Computed values

rhombohedral KAcTe₂ in R-3m | r2SCAN+rVV10 | volume 40.7 Å³/atom
monoclinic CsThPa₂O₃N₃ in C2/m | r2SCAN+rVV10 | volume 18.1 Å³/atom
SiSe in P21/c | r2SCAN+rVV10 | volume 24.5 Å³/atom
cubic PtCuAl₂ in Fm-3m | DFT-PBEsol | volume 13.6 Å³/atom
hexagonal RbSrLa(PO₄)₂ in P6₄ | DFT-PBEsol | volume 15.1 Å³/atom
monoclinic YThAsTe₂ in P2₁/m | r2SCAN+rVV10 | volume 33.0 Å³/atom
rhombohedral Ca₂Cd₂P₂Se in R-3m | DFT (r2SCAN) | volume 23.5 Å³/atom
cubic HgZn₇Te₈ in F-43m | r2SCAN+rVV10 | volume 28.9 Å³/atom
monoclinic TiNb₃N₆ in P2₁/m | DFT (r2SCAN) | volume 9.8 Å³/atom
LaAu7Zn5 in Imm2 | DFT (r2SCAN) | volume 17.5 Å³/atom
hexagonal Mg₃Ni₅Pt in P6₃22 | DFT (r2SCAN) | volume 13.4 Å³/atom
monoclinic Cd₃Zn₇Al₄Se₁₅ in Cm | DFT (r2SCAN) | volume 24.2 Å³/atom
BeGa2SiN4 in I-4 | DFT-PBEsol | volume 9.7 Å³/atom
cubic CaB₆ in Pm-3m | DFT (r2SCAN) | volume 10.1 Å³/atom; vs measured: volume = 10.21 Å³/atom (diffraction)
hexagonal Pr₄Th₆H₆Se₁₅ in P-6 | DFT (r2SCAN) | volume 22.3 Å³/atom
monoclinic Sr₂Y₂(CN₂)₅ in C2/m | DFT (r2SCAN) | volume 14.5 Å³/atom